Task: estimate the GGA-PBEsol result for V3B4 (space group Immm) (+3% shear deformation between [001] and [010]).
Answer: N(E) within ~0.2 eV of E_F 0.406 states/eV per atom, elastic strain energy 5.656 meV per atom and tangential stress 7.219 GPa

Task: estimate the GGA-PBEsol result for Cu2SrO2 (space group I41/amd) ((001) biaxial strain, ε = -1%).
Answer: computed direct gap E_g,dir 1.691 eV
In the lab, Cu2SrO2 (I41/amd) shows an optical gap of 3.34 eV (at an unstated temperature, by spectroscopic ellipsometry, on a polycrystal).

Task: estimate the r²SCAN result for BaS (space group P63/mmc) (+4.5% shear deformation between [0001] and [11-20]).
Answer: elastic strain energy 5.001 meV per atom and tangential stress 1.088 GPa

Task: estimate the GGA-PBEsol result for ordered Mg0.5Zn0.5O (space group Pm).
Answer: V/N 11.9 Å³/atom

Task: estimate the r²SCAN result for ordered ZnS0.25Se0.75 (space group Amm2) (uniaxially strained by -1.5% along [010], zero transverse strain).
Answer: average electron effective mass 0.15 mₑ

Task: estimate the SevenNet-l3i5 (machine-learned potential) result for ordered FeAl1.5Ga0.5 (space group Fd-3m) (remark: without LO-TO splitting).
Answer: ω_max(Γ) 327 cm-1

Task: estimate the HSE12 result for AlAgTe2 (space group Fdd2).
Answer: computed electronic band gap 2.35 eV
As measured, AlAgTe2 (I-42d) has a band gap of 2.35 eV.

Q: What does DFT-LDA give for SiSSe (space group P21/c) (uniaxial strain ∥ [001]: -1%)?
A: The elastic strain energy is 0.536 meV per atom and the axial stress under uniaxial loading (tensile positive) is -0.545 GPa.

Task: estimate the GGA-PBEsol result for Rh4Ni5 (space group I4/mmm).
Answer: N(E) within ~0.2 eV of E_F 1.642 states/eV per atom, spin polarization near the Fermi level -11.19 % and largest local magnetic moment (spin contribution) 0.597 μB

Q: What does rev-vdW-DF2 give for NbP (space group I41md)?
A: The C44 is 104.7 GPa, the Poisson's ratio ν_H in the Hill approximation is 0.257, the longitudinal sound velocity v_l (polycrystalline) is 7.239 km s⁻¹, the transverse elastic wave velocity in the polycrystal is 4.139 km s⁻¹ and the θ_D from the mean sound velocity is 542.2 K.
Measurements on NbP (I41md) find a C44 of 109 GPa (tetragonal non-centrosymmetric, single crystal, 77 K, ultrasound pulse-echo).

Task: estimate the OFR2 result for CuNb6AsP (space group P-6) ((0001) biaxial strain, ε = +1.2%).
Answer: N(E) within ~0.2 eV of E_F 0.897 states/eV per atom

Q: What does r²SCAN give for LaYSi2O7 (space group C2/m) (C2 order with 67% unlike pairs)?
A: The average electron effective mass is 0.61 mₑ.